Simulation summary

* Cu3RhSc4 [#47]: r²SCAN elongation ratio of the Wulff shape 1.01, flatness of the equilibrium crystal habit 1.003, weighted surface energy of the Wulff shape 1.45 J/m², formation energy of a 5 nm nanoparticle -0.266 eV per atom, Wulff shape sphericity Ψ 0.93
* GaNbSi [#43]: r²SCAN shear modulus of elasticity 109 GPa, tensile modulus 266 GPa
* Ge3O12Sb4 [#220]: G0W0@r2SCAN bandgap calculated with G0W0 5.60 eV
* AsS16Te7 [#166]: HSE06+D3 cell volume per atom 22.8 Å³/atom
* Fe7W6 μ phase, (0001) surface plane: RPBE (remark: on the W side of (0001), O next to W, H to Fe and W) final-state energy E_FS for H2O dissociation (adjacent fragments, RPBE) -1.57 eV
* Rb6HgS4 [P63mc]: DD-RSH-CAM with spin-orbit coupling computed band-gap energy 3.66 eV
* scheelite-type YAsO4 [I41/a]: r2SCAN+rVV10 cell volume per atom 11.6 Å³/atom; vs observed: YAsO4 (I41/amd): volume 12.40 Å³/atom (diffraction)
* AsCdClO2 [#11]: DD-r2SCANH with spin-orbit coupling DD-r2SCANH minimum direct gap minus fundamental gap 0.22 eV
* CrAsO4 [Pnma]: r2SCAN+U (remark: the magnetic order is undecided) net spin moment 0.50 μB per atom
* O7Sb2Sr2 weberite: r2SCAN+rVV10 cell volume per atom 13.5 Å³/atom
* K3MnO3 [P21/c], (11-1) surface: r2SCAN+U ionization potential 1.83 eV
* N9ScTi9 [#2], single bismuth impurity atom: r²SCAN bismuth heat of solution 6.92 eV, heat of solution of bismuth at its solubility limit 7.16 eV, change in supercell volume due to one Bi atom 12.5 Å3